| crystal | symmetry | functional | result | experiment |
|---|---|---|---|---|
| SnGa<sub>4</sub>O<sub>8</sub> | C2/m | hybrid DFT (HSE06) | computed minimum direct band gap 4.09 eV | - |
| Mg<sub>2</sub>GeSiN<sub>4</sub> | Pmn2<sub>1</sub> | hybrid DFT (HSE06) | computed minimum direct band gap 3.97 eV | - |
| ScSr<sub>2</sub>F<sub>7</sub> | P2<sub>1</sub>/c | hybrid DFT (HSE06) | computed minimum direct band gap 9.05 eV | - |
| CsAg2Cl3 | Immm | hybrid DFT (HSE06) | computed minimum direct band gap 3.73 eV | - |
| BeZn<sub>4</sub>S<sub>5</sub> | I-4 | hybrid DFT (HSE06) | computed minimum direct band gap 3.88 eV | - |
| In<sub>2</sub>BaC<sub>2</sub> | P-3m1 | DFT (r2SCAN) | computed minimum direct band gap 0.34 eV | - |
| BaLiBO<sub>3</sub> | P2<sub>1</sub>/c | hybrid DFT (HSE06) | computed minimum direct band gap 6.15 eV; computed energy gap including spin-orbit interaction 6.16 eV | - |
| K2NiO2 | I4/mmm | hybrid DFT (HSE06) | computed minimum direct band gap 4.12 eV; ρ<sub>calc</sub> 2.78 g/cm3; decomposition energy ΔE<sub>d</sub> (compound minus competing phases) -66 meV atom⁻¹ | - |
| Cr<sub>2</sub>SiO<sub>4</sub> | Fddd | hybrid DFT (HSE06) | computed minimum direct band gap 3.98 eV; ρ<sub>calc</sub> 4.18 g/cm3; decomposition energy ΔE<sub>d</sub> (compound minus competing phases) 49 meV atom⁻¹ | - |
| MgCa<sub>2</sub>SrSi<sub>2</sub>O<sub>8</sub> | P-3 | hybrid DFT (HSE06) | computed minimum direct band gap 6.92 eV | - |
| ScB<sub>3</sub>O<sub>6</sub> | Ibam | hybrid DFT (HSE06) | computed minimum direct band gap 5.86 eV | - |
| cubic MgO<sub>2</sub> | - | hybrid DFT (HSE06) | computed minimum direct band gap 6.48 eV | MgO2 (Pa-3): optical gap = 4.41 eV (nanostructure, UV-Vis absorption) |
| FeBa<sub>3</sub>SbO<sub>7</sub> | Cmcm | hybrid DFT (HSE06) | computed minimum direct band gap 3.66 eV | - |
| CaLa3MgAlO8 | Amm2 | hybrid DFT (HSE06) | computed minimum direct band gap 4.36 eV; computed energy gap including spin-orbit interaction 4.27 eV; ρ<sub>calc</sub> 5.91 g/cm3; decomposition energy ΔE<sub>d</sub> (compound minus competing phases) 44 meV atom⁻¹ | - |
| CdPb<sub>3</sub>Se<sub>4</sub> | R-3m | hybrid DFT (HSE06) | computed minimum direct band gap 0.89 eV | - |
| VGa<sub>2</sub>O<sub>4</sub> | P4<sub>1</sub>22 | r2SCAN+U+rVV10 | computed minimum direct band gap 0.41 eV | - |
| Cd3BeS4 | I-42m | hybrid DFT (HSE06) | computed minimum direct band gap 2.75 eV; computed energy gap including spin-orbit interaction 2.72 eV | - |
| NaIrS<sub>2</sub>O<sub>8</sub> | C2/m | hybrid DFT (HSE06) | computed minimum direct band gap 3.76 eV | - |
| rhombohedral Cr<sub>2</sub>S<sub>3</sub> | R-3 | hybrid DFT (HSE06) | computed minimum direct band gap 1.40 eV | band gap = 0.98 eV (powder, UV-Vis absorption) |
| γ-CuI | F-43m | r2SCANh | computed minimum direct band gap 2.45 eV; ρ<sub>calc</sub> 5.74 g/cm3 | band gap = 2.95 eV (sphalerite, 298 K, direct), density = 5.63 g/cm³ (marshite) |
| Mg<sub>3</sub>Sr<sub>2</sub>H<sub>10</sub> | C2/m | hybrid DFT (HSE06) | computed minimum direct band gap 4.17 eV; computed energy gap including spin-orbit interaction 3.88 eV | - |
| Zr<sub>2</sub>Sr<sub>3</sub>O<sub>7</sub> | Ccce | hybrid DFT (HSE06) | computed minimum direct band gap 5.48 eV | - |
| ZnNa<sub>2</sub>Si<sub>2</sub>O<sub>6</sub> | Fdd2 | hybrid DFT (HSE06) | computed minimum direct band gap 5.92 eV | - |
| Hg2Ge2AsP3 | C2 | hybrid DFT (HSE06) | computed minimum direct band gap 0.49 eV | - |
| Ba(SH)2 | P-3m1 | hybrid DFT (HSE06) | computed minimum direct band gap 4.66 eV | - |
| KEu2Cl7 | P21/c | hybrid DFT (HSE06) | computed minimum direct band gap 2.24 eV; ρ<sub>calc</sub> 3.22 g/cm3; decomposition energy ΔE<sub>d</sub> (compound minus competing phases) -18 meV atom⁻¹ | - |
| ZrCu<sub>4</sub>Se<sub>4</sub> | I-42m | hybrid DFT (HSE06) | computed minimum direct band gap 2.54 eV; computed energy gap including spin-orbit interaction 2.49 eV | - |
| ZnSr<sub>2</sub>TeO<sub>6</sub> | P2<sub>1</sub>/c | hybrid DFT (HSE06) | computed minimum direct band gap 3.54 eV; computed energy gap including spin-orbit interaction 3.55 eV | ZnSr2TeO6 (C2/m): band gap = 4.14 eV (powder, 298 K, diffuse reflectance) |
| P<sub>2</sub>Se<sub>5</sub> | Fdd2 | hybrid DFT (HSE06) | computed minimum direct band gap 2.56 eV | - |
| alpha-quartz SiO<sub>2</sub> | - | hybrid DFT (HSE06) | computed minimum direct band gap 8.08 eV | SiO2 (P42/mnm): optical gap = 8.75 eV (single crystal, 290 K, optical absorption threshold) |
| ordered Sr<sub>1.25</sub>Ca<sub>0.75</sub>Si | Pm | hybrid DFT (HSE06) | computed minimum direct band gap 0.82 eV | - |
| palmierite-type Ba3Nb2O8 | R-3m | hybrid DFT (HSE06) | computed minimum direct band gap 6.23 eV; ρ<sub>calc</sub> 5.30 g/cm3; decomposition energy ΔE<sub>d</sub> (compound minus competing phases) 8 meV atom⁻¹ | - |